Simulation summary

We ran HSE on neutral Se on the S site (SeS) (site 4 of 6) in monoclinic Mo4S6TeSe (space group Cm) (24-site supercell) and found that its computed widest gap near the Fermi level is 1.091 eV and its computed gap between filled and empty levels is 1.091 eV. When the (010) surface plane of monoclinic VNbO4 (vanadium niobium oxide) (space group P2_1/c) (4.7 Å thick layer) is calculated with GGA-PBEsol, the mean distance to the nearest neighbour is 1.851 Å, the distance between the film's outermost nuclei is 4.456 Å and the shortest distance between two atoms is 1.833 Å. We ran DFT-LDA on Ba4Zn3CdO4Se4 (space group Pm) (remark: doubtful: it includes the strain energy of another functional's geometry) and found that its energy of mixing from BaZnOSe and BaCdOSe in the Pm structure is 3.516 meV/atom. When ZrTi3N4 (space group Cmmm) is calculated with GGA-PBE, the lattice constant a is 6.141 Å, the lattice constant b is 8.684 Å and the lattice constant c is 3.078 Å. We ran PBE+D3 on the (010) surface of InGa2Al2As5 (space group Cm) (4.1 Å film) and found that its ionization potential is 5.42 eV. When a neutral Na interstitial in Na6MgO4 (space group P63mc) (44-atom cell) is calculated with GGA-PBE, the largest shift of a host atom is 0.519 Å. When Ag2CO3 (space group P21/m) is calculated with GGA-PBEsol, the mean electron mass is 0.78 electron masses. When the (110) surface of Pd2Ni3 (space group I4/mmm) (3.8 Å film) is calculated with SevenNet-l3i5 (machine-learned potential), the surface energy is 1.70 J/m². When P-site Se (SeP) in trigonal Al3PAsSb (space group P3m1) (on 1 of 4 sublattice sites) is calculated with DFT-LDA (remark: doubtful: it includes the strain energy of another functional's geometry), the substitution energy is 0.36 eV. We ran GGA-PBE on a neutral O interstitial (O_i) in orthorhombic CsFeS2 (cesium iron sulfide) (space group Imm2) (32-site supercell) and found that its computed widest gap near the Fermi level is 0.483 eV and its computed gap between filled and empty levels is 0.483 eV. We ran PET-MAD-S 1.6 (machine-learned potential) on TiNbGe4 (space group F222) and found that its bulk modulus is 122 GPa. We ran GGA-PBEsol on a (010)-oriented monoclinic TaAsP surface (space group C2/m) (6.7 Å thick layer) and found that its surface energy is 1.99 J/m². We ran GGA-PBE on zinc-blende SiGe (space group F-43m) and found that its volume is 22.0 Å³ per atom. We ran GGA-PBE on the (110) surface of BiTaO4 (space group I41/amd) (8.0 Å film) and found that its computed band gap is 3.00 eV. Measurements on bulk BiTaO4 (P-1) find a band gap of 3.06 eV (powder, UV-vis diffuse reflectance). We ran PET-OMat-S (machine-learned potential) on a (110)-oriented tetragonal intermetallic TiRhCoAl surface (space group P4mm) (4.2 Å thick layer) and found that its surface energy is 1.76 J/m². We ran rVV10 on a sheet of WMoO6 (space group Pm) (1 layer) and found that its hole mass (harmonic mean over directions) is 1.219 m_e.